DFT results

Crystal & Space group & System & Functional & Remark & Result & observed \\
\hline
CaFe(CO3)2 & R-3 & - & r2SCAN meta-GGA & - & formation energy per atom -1.93 eV/atom & - \\
Li₄Ir₃SnC & No. 173 & - & r2SCAN meta-GGA & - & total magnetic moment per atom 0.00 Bohr magnetons per atom & - \\
UCuPN & No. 129 & - & r2SCAN meta-GGA & - & total magnetic moment per atom 0.27 Bohr magnetons per atom & - \\
sodium ferrite (NaFeO₂) & No. 92 & transition: Néel & r2SCAN+U fit to orders & - & mean-field Néel temperature T_N from energy mapping 1156 K; Curie-Weiss temperature from energy mapping -1220 K; magnon bandwidth from energy mapping 120 meV; magnon speed from a fit to the energies of magnetic configurations 35.6 km s⁻¹ & - \\
potassium hexachloromanganate(IV) (K₂MnCl₆) & No. 225 & - & r2SCAN+U+rVV10 & - & cell volume per atom 24.4 Å³ per atom & volume = 24.92 Å³/atom (diffraction) \\
Rb₂(OH)₂·H₂O & No. 38 & - & r2SCAN+rVV10 & - & volumetric mass density 3.37 g/cm³; cohesive energy 3.51 eV/atom & - \\
KNaBiAs & No. 14 & - & HSE06 hybrid DFT & - & calculated minimum direct energy gap 0.16 eV & - \\
NaSn₂I₅ & No. 140 & - & HSE06 hybrid DFT & - & calculated minimum direct energy gap 1.92 eV & - \\
NpIr2Ge2 & I4/mmm & - & r2SCAN meta-GGA & the magnetic order is undecided & max. atomic moment 3.77 μ_B; volume magnetization μ0M 0.00 T; spin polarization ratio at the Fermi energy (absolute value) 0.0 %; magnetic energy difference ΔE = E_other − EFM (lowest-energy other order) -1.5 meV per magnetic atom & - \\
Li₃LaBi₂ & No. 164 & - & r2SCAN+rVV10 & - & cell volume per atom 24.2 Å³ per atom & volume = 24.06 Å³/atom (200 K, diffraction) \\
K₂PdI₃Br₃ & No. 160 & - & r2SCAN meta-GGA & - & cell volume per atom 35.3 Å³ per atom & - \\
ThMnSiC & No. 129 & - & r2SCAN meta-GGA & - & volumetric mass density 8.23 g/cm³; E_hull (compound itself excluded from the hull) 17 meV atom⁻¹; cohesive energy 5.89 eV/atom; D(EF) 0.44 per eV per atom & - \\
Mn3Sn & P63/mmc & - & GGA-PBE & - & calculated energy gap 0.00 eV & band gap = 0 eV (a metal, no gap) \\
CePd₄Al₈ & No. 139 & - & GGA-PBE & - & total magnetic moment per atom 0.00 Bohr magnetons per atom & - \\
LiCoSO₃F₃ & No. 2 & - & r2SCAN+U & - & max. atomic moment 2.61 μ_B; volume magnetization μ0M 0.00 T; magnetic energy difference ΔE = E_other − EFM (lowest-energy other order) -1 meV per magnetic atom & - \\
Ca₃FeO₅ & No. 71 & - & r2SCAN+U & the magnetic order is undecided & max. atomic moment 3.38 μ_B; volume magnetization μ0M 0.41 T; spin polarization ratio at the Fermi energy (absolute value) 100 %; magnetic energy difference ΔE = E_other − EFM (lowest-energy other order) 3 meV per magnetic atom & - \\
Al₂SiO₄F₂ & No. 8 & - & DD-r2SCANH & - & energy by which the lowest direct gap exceeds the band gap with the DD-r2SCANH functional 0.00 eV & - \\
Ba₂TiReO₆ & No. 51 & - & r2SCAN+U & - & formation energy per atom -2.91 eV/atom & - \\
Mn₂CoH₇ & No. 5 & - & r2SCAN meta-GGA & - & formation energy per atom -0.04 eV/atom & - \\
CeNb3O9 & C2/m & - & r2SCAN meta-GGA & - & volumetric mass density 5.99 g/cm³; E_hull (compound itself excluded from the hull) 4 meV atom⁻¹; cohesive energy 6.87 eV/atom & - \\
RbNiFeF₆ & No. 216 & transition: Curie & r2SCAN linear response, Monte Carlo & - & linear-response Curie temperature TC 332 K & - \\
LiScSe₂ & No. 67 & - & r2SCAN+rVV10 & - & total magnetic moment per atom 0.00 Bohr magnetons per atom & - \\
CsFeTiO₄ & No. 51 & - & r2SCAN meta-GGA & - & max. atomic moment 3.52 μ_B; volume magnetization μ0M 0.00 T; magnetic energy difference ΔE = E_other − EFM (lowest-energy other order) -322.1 meV per magnetic atom & - \\
Hf₄Os₅Sn & No. 166 & - & r2SCAN meta-GGA & - & bulk modulus B0 238 GPa & - \\
Mn₃BeAlSi₄ & No. 43 & - & GGA-PBE & - & cell volume per atom 11.3 Å³ per atom & - \\
Rb5S2Cl & Pnma & - & r2SCAN+rVV10 & - & cell volume per atom 34.2 Å³ per atom & - \\
LaY₂Ge₆ & No. 115 & compare: mixture & DFT-LDA & - & LDA equilibrium volume 20.70 Å³ per atom; LDA formation energy -0.709 eV/atom & - \\
Bi2(PO4)Cl3 & P21/m & (001) surface & r2SCAN+rVV10 & - & E_vac − E_VBM 8.62 eV & - \\
MnPt₃O₆ & No. 65 & - & HSE06 hybrid DFT & - & calculated energy gap 1.28 eV & - \\
LiMg₂Ge & No. 225 & - & r2SCAN meta-GGA & - & cell volume per atom 18.6 Å³ per atom & - \\
LaMoBO6 & P21 & - & GGA-PBE & - & volumetric mass density 4.79 g/cm³; E_hull (compound itself excluded from the hull) 11 meV atom⁻¹; cohesive energy 6.57 eV/atom & - \\
LiSmS₂ & No. 166 & - & vdW-DF-cx & 4f moments left out & total magnetic moment per atom 0.00 Bohr magnetons per atom & - \\